DFT results

Formula & Space group & Case & Method & Computed smallest direct gap [eV] & experiment \\
\hline
RbF & #221 & - & DFT-PBE & 5.889 & RbF (rock salt, Fm-3m): band gap = 10.3 eV (mostly low-temperature values) \\
Ge2PBr & - & nanosheet & DFT-PBEsol & 1.124 & - \\
ordered GaP0.5As0.25Sb0.25 & #160 & - & DFT-HSE06 & 0.195 & - \\
ordered MgGe0.5Sn0.5N2 & #7 & +2% equibiaxial strain in (001), other strain components zero & PBE+D3(BJ) & 1.521 & - \\
InGa2Al2P5 & Imm2 & -1.2% biaxial strain in the (010) plane & DFT-HSE06 & 2.096 & - \\
Sc2In3BN6 & #8 & - & DFT-PBE & 0.530 & - \\
ordered BaZr0.5Ti0.5O3 & #123 & -4.5% biaxial strain parallel to (001) & PBE0 & 4.236 & - \\
ordered Ga0.5Al0.5N & #8 & - & DFT-PBEsol & 2.882 & - \\
monoclinic ZrO2 & P21/c & +1.5% uniaxial strain along [010] & HSE06@PBE & 5.677 & unstrained ZrO2 (monoclinic, P21/c): smallest direct gap = 5.3 eV (electron energy loss spectroscopy) \\
alpha-Li3N & - & - & PBE0 & 2.949 & - \\
CsLaZr2O6 & #38 & -1% [010] uniaxial strain & DFT-r2SCAN & 3.826 & - \\
ScTaO4 & #65 & - & DFT-PBEsol & 2.332 & - \\
NaBr & #225 & at the lattice parameters of NaCl & GW (G₀W₀@PBE) & 7.266 & unstrained NaBr (rock salt, Fm-3m): band gap = 7.1 eV (mostly low-temperature values) \\
TiSiC2 & #186 & at the lattice parameters of HfSiC2 & GW (G₀W₀@PBE) & 1.733 & - \\
Ga2AlN3 & #156 & +2% biaxial strain parallel to (11-20) & DFT-PBE & 2.195 & Ga2AlN3 (alloy, P63mc): band gap = 4.09 eV (film, photoluminescence peak) \\
KLaSn2O6 & #123 & - & DFT-PBE & 1.988 & - \\
AlTaO4 & #119 & - & GW (G₀W₀@PBE) & 4.215 & - \\
GeSi2O6 & #5 & +0.5% [010] uniaxial strain & HSE06@PBE & 6.684 & - \\
ordered Cd0.5Zn0.5S & #156 & -2.4% biaxial strain parallel to (10-10) & DFT-r2SCAN & 1.712 & - \\
ordered Mg0.75Zn0.25O & #166 & - & GW (G₀W₀@PBE) & 5.477 & - \\
SnC & #186 & at 4 GPa & HSE06@PBE & 1.886 & - \\
ordered In0.5Ga0.5AlO3 & #8 & +1.5% equibiaxial strain in (010), other strain components zero & DFT-PBEsol & 2.580 & - \\
cubic perovskite RbZnF3 & #221 & +2% equibiaxial strain in (110), other strain components zero & HSE06@PBE & 7.172 & - \\
MgGeSn2O6 & R3 & - & DFT-HSE06 & 3.217 & - \\
HfZrO4 & P-4m2 & +3% uniaxial strain along [110], other dimensions held & DFT (LDA) & 3.971 & - \\
Zn3SSe2 & #36 & -1.5% biaxial strain parallel to (100) & HSE06@PBE & 2.723 & - \\
Ga2AlSbAs2 & #8 & - & vdW-DF-cx & 0.424 & - \\
ordered Si0.5Ge0.5 & #51 & -1.6% [001] uniaxial strain & GW (G₀W₀@PBE) & 0.967 & - \\
InGaSSe & - & sheet & DFT-HSE06 & 2.460 & - \\
K2ZrO3 & #62 & +6.75% shear, axes [001] and [010] & GLLB-SC & 7.597 & - \\
BiSbSeTe2 & - & nanosheet, under an in-plane biaxial strain of +2% & HSEsol & 1.355 & - \\
BaMg2Bi2 & #164 & -1.2% [0001] uniaxial strain & DFT-PBEsol & 0.684 & - \\